{"formula": "P1 Re2", "sg": "Pnma", "xc": "BEEF-vdW", "lattice constant a [angstrom]": 5.563, "lattice parameter b [angstrom]": 2.953, "lattice parameter c [angstrom]": 10.106, "lab value": "a = 5.54, b = 2.939, c = 10.04 Å (diffraction, on the paper's own axes)"}